First-principles data

Task: estimate the HSE06+D3 result for bcc Ar (Im-3m).
Answer: mean electron mass 0.61 electron masses
Measurements on Ar (solid, Fm-3m) find an electron mass of 0.45 m_e (from Wannier series of CH3I impurity, impurity exciton spectra).

Q: What does r2SCAN give for MnP-type WP (Pnma) (+1.5% [010] uniaxial strain)?
A: The lattice constant a is 5.723 Å, the lattice constant b is 3.318 Å, the lattice constant c is 6.183 Å, the density is 12.15 g/cm³, the mean distance to the nearest neighbour is 2.459 Å and the shortest distance from W to its first shell of neighbours is 2.459 Å.
As measured, WP (MnP-type orthorhombic, Pnma) has a = 5.722, b = 3.243, c = 6.211 Å (300 K, Pnma setting, powder X-ray diffraction, on the paper's own axes). As measured, unstrained WP (MnP type, Pnma) has a density of 12.06 g/cm³ (direct density measurement).

Q: What does HSE06 give for PdIrFe4Si2 (P-4m2) (remark: doubtful: it includes the strain energy of another functional's geometry)?
A: The energy of formation is -0.4 eV per atom.

Task: estimate the SevenNet-0 (machine-learned potential) result for Ru3Re (P63/mmc).
Answer: elastic constant C44 34.35 GPa, Poisson's ratio (Hill average) 0.436, longitudinal speed of sound in a polycrystal 5.176 km/s, transverse speed of sound in a polycrystal 1.739 km/s and elastic Debye temperature 243.3 K

Q: What does HSE06+D3 give for CS14 (R-3m) ((0001)-plane biaxial strain: +1.5%)?
A: The volume is 28 Å³ per atom.
Experiment gives unstrained CS14 (R-3m) a volume of 25.30 Å³/atom (diffraction).

Q: What does OFR2 give for Co2PtTiSi2 (P-4m2) (on the lattice of Co2PtNiSi2)?
A: The density of states within about 0.2 eV of the Fermi level is 0.865 states/eV per atom.

Q: What does PBEsol give for NiGaSn2O6 (R3)?
A: The net moment is 0.1 μB per atom.

Task: estimate the SevenNet-l3i5 (machine-learned potential) result for FeHf3Sc2 (P63/mmc).
Answer: energy of formation 0.0 eV per atom

Task: estimate the rVV10 result for Nb2CSe2 (R-3m) (initial space group C2/m).
Answer: computed band gap 0.0 eV

Q: What does HSE06 give for AlSr2BaO4F (I4/mcm) ((110)-plane biaxial strain: -0.8%) (remark: doubtful)?
A: The mean electron mass is 1.09 electron masses.

Task: estimate the PBEsol+SOC result for Ni2FeAlC (P4/mmm).
Answer: net moment 0.2 μB per atom

Q: What does HSE03 give for In2Co2Ir2ZrHf (P-4m2) ((001)-plane biaxial strain: -1.6%)?
A: The net moment is 0.3 μB per atom.

Q: What does HSE06 give for Hf2IrPtCu2Al2 (P-4m2)?
A: The density of states within about 0.2 eV of the Fermi level is 0.378 states/eV per atom.

Q: What does r2SCAN+D3(BJ) give for SnHf2Se4Te2 (C2/m)?
A: The density of states within about 0.2 eV of the Fermi level is 0.190 states/eV per atom.

Task: estimate the OFR2 result for 3R delafossite CuYO2 ((0001)-plane biaxial strain: +2%) (remark: doubtful).
Answer: hole mass (harmonic mean over directions) 1.680 m_e

Task: estimate the PBEsol result for Hg3Cd2S5 (R3m).
Answer: volume 25 Å³ per atom

Task: estimate the LDA result for HfBaSb2O8 (C2/m) ((001)-plane biaxial strain: -1.5%) (remark: doubtful).
Answer: hole mass (harmonic mean over directions) 2.856 m_e

Task: estimate the PBEsol result for In2AlSbAs2 (Imm2).
Answer: bulk modulus 55 GPa

Q: What does WC give for Zn5MgS6 (C222)?
A: The onset of strong absorption (10 per μm) is 3.599 eV, the reflectance at 589 nm is 21.48 %, the refractive index at 589 nm is 2.728, the extinction coefficient at 589 nm is 0.006, the refractive index at 193 nm is 2.140 and the extinction coefficient at 193 nm is 2.117.

Q: What does WC give for Ta7Ge (Pm-3)?
A: The computed band gap is 0.0 eV.

Q: What does GAM give for Al5SeP4 (R-3m)?
A: The computed band gap is 0.0 eV.

Task: estimate the r2SCAN result for FeMn2Ni (P2/m).
Answer: density of states within about 0.2 eV of the Fermi level 1.225 states/eV per atom, mean Fermi velocity 2.290 10⁵ m/s, spin polarisation near the Fermi level 1.12 % and largest spin moment on one atom 2.803 μB

Q: What does HSE06 give for CrAs2 (Cmc21) (remark: doubtful: it includes the strain energy of another functional's geometry)?
A: The energy of formation is 0.2 eV per atom.

Q: What does MACE-MPA-0 (machine-learned potential) give for BiInS2 (R-3m) ((0001)-plane biaxial strain: +1.6%)?
A: The energy relative to the unstrained cell is 5.680 meV/atom and the mean in-plane stress, positive in tension is 2.123 GPa.

Q: What does vdW-DF3-opt2 give for Zn4Au4Pt (I4/mmm) (remark: doubtful: it includes the strain energy of another functional's geometry)?
A: The energy of formation is -0.2 eV per atom.

Task: estimate the ωB97X result for Zn2AgCu3Si2Te8 (C2) ((010)-plane biaxial strain: +0.5%).
Answer: computed band gap 5.1 eV

Task: estimate the r2SCAN result for HgPbF6 (P-3) (remark: doubtful: it includes the strain energy of another functional's geometry).
Answer: energy of formation -1.8 eV per atom

Task: estimate the EV93 result for AgCuBi2O4 (P-6m2).
Answer: mean electron mass 0.47 electron masses

Task: estimate the HSE06 result for PtFe7 (Pmmm).
Answer: computed band gap 0.0 eV

Q: What does r2SCAN+rVV10+SOC give for AlInAuCuTe4 (I-4) ((110)-plane biaxial strain: +1.6%)?
A: The volume is 30 Å³ per atom.

Q: What does PBEsol give for AuYSrS3 (Cmcm)?
A: The density is 5.921 g/cm³, the mean distance to the nearest neighbour is 2.596 Å, the lattice constant a is 3.965 Å, the lattice constant b is 13.09 Å, the lattice constant c is 10.15 Å and the shortest distance from Au to another atom is 2.449 Å.

Q: What does r2SCAN give for Al2Ga3As5 (I-4m2) ((001)-plane biaxial strain: -1%)?
A: The computed band gap is 1.5 eV.
Experimentally, Al0.40Ga0.60As (alloy, F-43m) has a band gap of 1.92 eV (film, 296 K, band-edge photoluminescence peak energy, composition by AES).